tetragonal LiZn₂GaCd [I4̄m2, No. 119] was studied in HSE06 hybrid DFT (remark: doubtful: it relaxed to a cell whose proportions differ from the given one's by over 8%), where its wavenumber of the lowest-lying optical phonon at the Brillouin zone centre (negative if imaginary) equals 56.61 cm⁻¹. trigonal RaCd₂Sb₂ [P3̄m1, No. 164] (at p = 2 GPa) was studied in DFT (PBEsol), where its wavenumber of the lowest-lying optical phonon at the Brillouin zone centre (negative if imaginary) equals 39.26 cm⁻¹. Within PET-OMAD-S (machine-learned potential), CaBa3 [Fm-3m] is found to have a wavenumber of the lowest-lying optical phonon at the Brillouin zone centre (negative if imaginary) of 67.80 cm⁻¹. rhombohedral LaFClI [R3m, No. 160] (-0.75% (0001) biaxial strain) was studied in r2SCAN+D3(BJ), where its wavenumber of the lowest-lying optical phonon at the Brillouin zone centre (negative if imaginary) equals 80.39 cm⁻¹. Rb2RuClBr5 [I4mm] was studied in PET-OMat-S (machine-learned potential), where its wavenumber of the lowest-lying optical phonon at the Brillouin zone centre (negative if imaginary) equals 15.99 cm⁻¹. Within PET-OMat-S (machine-learned potential), tetragonal CaCrMnP₂ [I4̄m2, No. 119] (+3% (100) biaxial strain) is found to have a wavenumber of the lowest-lying optical phonon at the Brillouin zone centre (negative if imaginary) of 144.8 cm⁻¹. orthorhombic Y₂WN₄ [Fddd, No. 70] was studied in DFT (PBEsol), where its wavenumber of the lowest-lying optical phonon at the Brillouin zone centre (negative if imaginary) equals 82.71 cm⁻¹. Within DFT (PBEsol), K2GeH6 [Fm-3m] is found to have a wavenumber of the lowest-lying optical phonon at the Brillouin zone centre (negative if imaginary) of 128.1 cm⁻¹. Within DFT (PBEsol), tetragonal MgSc₂Pd₃ [P4/mmm, No. 123] is found to have a wavenumber of the lowest-lying optical phonon at the Brillouin zone centre (negative if imaginary) of 84.55 cm⁻¹. monoclinic In₃GaAs₃Sb [Pm, No. 6] (lattice parameters set to In₃GaP₃Sb values) was studied in DFT (PBEsol), where its wavenumber of the lowest-lying optical phonon at the Brillouin zone centre (negative if imaginary) equals 10.88 cm⁻¹. Within DFT (PBEsol), wurtzite boron nitride (-0.5% (112̄0) biaxial strain) is found to have a wavenumber of the lowest-lying optical phonon at the Brillouin zone centre (negative if imaginary) of 468.3 cm⁻¹, a directionally averaged lattice thermal conductivity κL at 300 K of 746.0 W/(m K), an in-plane (⊥ c) lattice thermal conductivity at 300 K of 763.8 W/(m K), a lattice thermal conductivity κL along c at 300 K of 710.4 W/(m K) and a lattice thermal conductivity (κxx + κyy + κzz)/3 at 300 K with one isotope per element of 1381 W/(m K). Experiment gives unstrained BN (P63/mmc) a thermal conductivity of 420 W/(m K) (in the basal plane, 295 K, time-domain thermoreflectance). Experiment gives unstrained BN (cubic, F-43m) a thermal conductivity of 760 W/(m K) (300 K). Experiment gives unstrained BN (hexagonal (α-BN), P63/mmc) a thermal conductivity of 2.9 W/(m K) (along c). orthorhombic Ga₃BP₄ [Amm2, No. 38] was studied in DFT (PBEsol), where its wavenumber of the lowest-lying optical phonon at the Brillouin zone centre (negative if imaginary) equals 76.01 cm⁻¹. monoclinic YLu₂F₃Br₆ [C2/m, No. 12] (-0.5% uniaxial strain parallel to [001]) was studied in rVV10, where its wavenumber of the lowest-lying optical phonon at the Brillouin zone centre (negative if imaginary) equals 40.52 cm⁻¹. Within DFT (PBEsol), tetragonal RuCd₂ [P4/mmm, No. 123] is found to have a wavenumber of the lowest-lying optical phonon at the Brillouin zone centre (negative if imaginary) of 67.70 cm⁻¹. cubic ordered TaGe₀.₂₅Sn₀.₇₅ [P4̄3m, No. 215] was studied in HSE06 hybrid DFT, where its wavenumber of the lowest-lying optical phonon at the Brillouin zone centre (negative if imaginary) equals -48.67 cm⁻¹. Within vdW-DF-cx, CuSn2 [Fm-3m] is found to have a wavenumber of the lowest-lying optical phonon at the Brillouin zone centre (negative if imaginary) of 115.0 cm⁻¹. orthorhombic Si₂CN₄ [Aea2, No. 41] (-1.2% uniaxial strain parallel to [100]) was studied in PET-MAD-S 1.6 (machine-learned potential), where its wavenumber of the lowest-lying optical phonon at the Brillouin zone centre (negative if imaginary) equals 105.8 cm⁻¹. Within r2SCAN meta-GGA, tetragonal AgLi₂PS₄ [I4̄2m, No. 121] (sheared by +4.5% between the [100] and [001] axes) is found to have a wavenumber of the lowest-lying optical phonon at the Brillouin zone centre (negative if imaginary) of 52.69 cm⁻¹. Within HSE06+D3(BJ), monoclinic Al₂S₃ (aluminium sulphide) [C2/m, No. 12] (-3% (001) biaxial strain) is found to have a wavenumber of the lowest-lying optical phonon at the Brillouin zone centre (negative if imaginary) of 35.62 cm⁻¹. Within rVV10, orthorhombic CuSiO₃ (copper(II) metasilicate) [Pmma, No. 51] (-1.5% uniaxial strain parallel to [010]) (remark: not the ground state) is found to have a wavenumber of the lowest-lying optical phonon at the Brillouin zone centre (negative if imaginary) of 49.67 cm⁻¹. trigonal BaPbBO₃Br [P3, No. 143] (+1.2% (0001) biaxial strain) was studied in DFT (PBEsol), where its wavenumber of the lowest-lying optical phonon at the Brillouin zone centre (negative if imaginary) equals 54.08 cm⁻¹, its direction-averaged optical dielectric constant equals 3.446, its n_avg (long-wavelength limit, mean over directions) equals 1.856 and its Δn (ne − no) equals -0.034. Within DFT (PBEsol), tetragonal PtIn₆ [P4/mmm, No. 123] is found to have a wavenumber of the lowest-lying optical phonon at the Brillouin zone centre (negative if imaginary) of 16.84 cm⁻¹. Within PET-MAD-S 1.6 (machine-learned potential), tetragonal Na₂GaF₅ [P4/mmm, No. 123] is found to have a wavenumber of the lowest-lying optical phonon at the Brillouin zone centre (negative if imaginary) of -131.5 cm⁻¹. monoclinic Rb₂NaGaI₄ [P2/m, No. 10] (at p = 1 GPa) was studied in DFT (PBEsol), where its wavenumber of the lowest-lying optical phonon at the Brillouin zone centre (negative if imaginary) equals 24.44 cm⁻¹, its direction-averaged optical dielectric constant equals 4.004 and its n_avg (long-wavelength limit, mean over directions) equals 2.001.